Calculated properties

Compound, Space group, Case, lab value, Functional, Remark, Magnetization M [μ_B/atom]
KMnAs, P4/nmm, on the lattice of BaMnAs, -, TASK, -, 1.46
Fe6CoAl intermetallic, "P4/mmm, no. 123", -, -, mBEEF, -, 2.09
TiAl3-type VPd3, -, -, -, HSEsol, -, 0.29
Fe2Au3Ge, P63/mmc, -, -, LDA, -, 1.02
RbCoO6I, P312, -, -, r²SCAN, -, 0.11
CuFeSb (copper iron antimonide), "P4/nmm, no. 129", -, "saturation moment per atom 0.5667 μB (polycrystal, 2 K, SQUID magnetometry)", LDA+SOC, -, 0.64
Rb2VBr5 (rubidium vanadium bromide), "I4mm, no. 107", uniaxial strain ∥ [001]: -2.4%, -, WC, -, 0.25
Ni5B2 (nickel boride), "Cmmm, no. 65", -, -, HSE06, -, 0.32
C7H7Cl2CuN7, P-1, -, -, LDA, -, 0.04
MnRhCoSi (manganese rhodium cobalt silicide), "F-43m, no. 216", "biaxially strained by -3% in the (001) plane, cell otherwise fixed", -, TM, -, 1.25
Cs2MoI6 (cesium molybdenum iodide), "P-3m1, no. 164", -, -, M06-SX, -, 0.22
VWS3Se, "P3m1, no. 156", -, -, HSE06+D3(BJ), -, 0.17
Ba3MnSb2O6, P-3m1, at 6 GPa, -, r²SCAN, -, 0.37
SrMnWO6 (strontium manganese tungsten oxide), "P312, no. 149", -, -, HSE06, -, 0.33
PtRe2Se2Te4, "P-6m2, no. 187", -, -, r²SCAN, -, 0.20
Zr2Mo2CrC5 (zirconium molybdenum chromium carbide), "R3m, no. 160", -, -, GGA-PBEsol, -, 0.17
Cu3O2, R-3m, -, -, GGA-PBEsol, -, 0.09
Fe2Sn intermetallic, "P-3m1, no. 164", -, -, r²SCAN, -, 1.76
FeGaI6 (iron gallium iodide), "Cm, no. 8", at p = 2 GPa, -, LDA, -, 0.62
Li7Mn5O12 (lithium manganese oxide), "P2/m, no. 10", -2% equibiaxial strain in (100), -, r²SCAN, "doubtful: the run may have ended in a false, metastable or unconverged electronic or spin state", 0.66
Ag2InNiF8 (silver indium nickel fluoride), "P2/m, no. 10", -, -, r2SCAN+rVV10, -, 0.08
Co2NiCu3 intermetallic, "P3m1, no. 156", -, -, MGGAC, -, 0.70
Mn3GeTe4, "I-42m, no. 121", -, -, r²SCAN, not the ground state, 1.88
C14H10Br4FeS9, "P-1, no. 2", at p = 4 GPa, -, BEEF-vdW, doubtful: the cell isn't fully relaxed, 0.13